DFT results

| crystal | symmetry | case | functional | volume [Å^3/atom] | expt. |
|---|---|---|---|---|---|
| HfZrTi2Si8 | Pm | - | SevenNet-l3i5 (machine-learned potential) | 15.5 | - |
| CCl3F | Pnma, orthorhombic | - | PET-MAD-S 1.6+D3(BJ) (machine-learned potential) | 22.5 | - |
| D019 MoCo3 | - | - | PET-OMat-S (machine-learned potential) | 11.4 | volume 11.69 Å³/atom (diffraction) |
| InSn2AgTe4 | P2/m, monoclinic | - | r2SCAN meta-GGA | 29.5 | - |
| Ca3Sr2BaO6 | C2, monoclinic | - | r²SCAN+rVV10 | 18.8 | - |
| InFe6Sb | P4/mmm, tetragonal | - | DFT (PBEsol) | 13.1 | - |
| Cd2Pb2S3Se | R3m, rhombohedral | - | DFT (PBEsol) | 23.2 | - |
| Zn5PbS4Te2 | R3, rhombohedral | - | r2SCAN meta-GGA | 24.6 | - |
| GaInTeS | Cm, monoclinic | ordered Cm structure with 50% unlike-atom pairs | HSE06+D3 | 29.1 | - |
| Co8AgNiPt2 | P2/m, monoclinic | uniaxial strain ε = -2% along [010] | PET-OMat-S (machine-learned potential) | 12.3 | - |
| Zr6GeP2 | P-62m, hexagonal | - | r²SCAN+SOC | 19.3 | - |
| InHf3O | Cmcm, orthorhombic | - | DFT (PBEsol) | 17.3 | - |